Simulation summary

1. Ge$_{2}$VZn$_{2}$ (#44): PET-OMat-S (machine-learned potential) (remark: without LO-TO splitting) top optical phonon 271 cm-1
2. Fe$_{3}$Mn (#65): MEAM (force field) lowest optical phonon at the zone centre (negative if imaginary) 88.06 cm⁻¹
3. Al4N3F3 (C2), -2% biaxial strain in the (001) plane: DFT-PBEsol hole mass (harmonic mean over directions) 1.736 m_e
4. T′-CuLa$_{2}$O$_{4}$, +1% uniaxial strain along [100]: PBE+D3 (remark: doubtful) density of states within about 0.2 eV of the Fermi level 0.137 states/eV per atom
5. ordered AlAs$_{0.5}$Sb$_{0.5}$ (#160), -4.5% uniaxial strain along [0001]: MACE-MPA-0 (machine-learned potential) lowest optical phonon at the zone centre (negative if imaginary) 54.70 cm⁻¹
6. HfO$_{4}$Sn (#65), +2% uniaxial strain along [010]: PBE0@PBE calculated band gap 4.85 eV
7. EuPr2Se4 (I-42d): PBE+U lattice constant a 9.082 Å, lattice constant c 9.069 Å
8. O$_{3}$Pb$_{2}$Zn (#99): rev-vdW-DF2 density 8.141 g/cm³, mean distance to the nearest neighbour 2.187 Å, lattice constant a 4.006 Å, lattice constant c 13.41 Å, mean distance from the Pb site to its 4 nearest neighbours 2.347 Å
9. AsSe$_{3}$Tl$_{3}$ (#160), at 3 GPa: DFT (r2SCAN) volume 27.1 Å³/atom; vs experiment: AsSe3Tl3 (R3m) at ambient pressure: volume 28.50 Å³/atom (diffraction)
10. Ag$_{4}$CuPdSn$_{2}$ (#6), -0.75% biaxial strain in the (001) plane: DFT (r2SCAN) density of states within about 0.2 eV of the Fermi level 0.291 states/eV per atom
11. C$_{4}$Si$_{2}$Ta$_{3}$Ti$_{3}$ (#156), +1.6% biaxial strain in the (0001) plane, other dimensions held: PET-OMat-S (machine-learned potential) energy relative to the unstrained cell 8.929 meV/atom, mean in-plane stress, positive in tension 6.870 GPa
12. ordered AlTe$_{0.5}$Se$_{0.5}$ (#156): PET-OMAD-S+D3(BJ) (machine-learned potential) energy of formation -0.38 eV/atom
13. Cu$_{2}$NiPbS$_{4}$ (#82), -1.6% uniaxial strain along [001]: DFT-PBEsol lattice constant a 5.458 Å, lattice constant c 10.23 Å, density 5.678 g/cm³, mean distance to the nearest neighbour 2.252 Å, shortest distance from S to its first shell of neighbours 2.171 Å, longest distance from S to its first shell of neighbours 2.266 Å
14. MgCeRu2O6 (#155), under an applied pressure of 2 GPa: DFT-PBEsol density of states within about 0.2 eV of the Fermi level 0.587 states/eV per atom, spin polarisation near the Fermi level -39.83 %, largest spin moment on one atom 0.699 μB
15. Ni$_{2}$Pd (#187): SevenNet-l3i5 (machine-learned potential) elastic constant C44 56.05 GPa, Poisson's ratio (Hill average) 0.359, longitudinal speed of sound in a polycrystal 5.284 km/s, transverse speed of sound in a polycrystal 2.481 km/s, elastic Debye temperature 357.8 K
16. w-AlN, at 3 GPa: DFT-PBEsol hole mass (harmonic mean over directions) 0.653 m_e